First-principles data

r2SCAN predicts that CuP₂Si₅ (space group No. 115) has a cell volume per atom of 18.9 Å³/atom.
HSE06+D3 predicts that La2Bi3Te3I9 (space group Cm) has a cell volume per atom of 37.4 Å³/atom.
PBEsol predicts that Ni4PtGaAs (space group P4/mmm) has a cell volume per atom of 12.6 Å³/atom.
r2SCAN predicts that Au₅CsRb₂Zn₂ (space group No. 38) has a cell volume per atom of 27.7 Å³/atom.
r²SCAN+rVV10 gives Be₂P₂S₆ (space group No. 12) a cell volume per atom of 17.8 Å³/atom.
PBEsol predicts that NNaO₃ (space group No. 9) has a cell volume per atom of 12.9 Å³/atom. Measurements on NNaO3 (R-3c) find a volume of 12.48 Å³/atom (293 K, diffraction).
r²SCAN+rVV10 predicts that AuH₂P (space group No. 76) has a cell volume per atom of 15.3 Å³/atom.
r2SCAN predicts that BeF₅Lu (space group No. 24) has a cell volume per atom of 13.0 Å³/atom.